Computed values

[SCAN0] β-GaSe [P63/mmc], +2% strain along [11-20], no Poisson relaxation: calculated band gap = 2.56 eV; vs expt.: unstrained GaSe (P63/mmc): band gap 2.01 eV (295 K, photoluminescence peak)
[HSE06 hybrid DFT] PdCaAs [P-6m2]: density of states within about 0.2 eV of the Fermi level = 0.342 states/eV per atom, mean Fermi velocity = 8.385 10⁵ m/s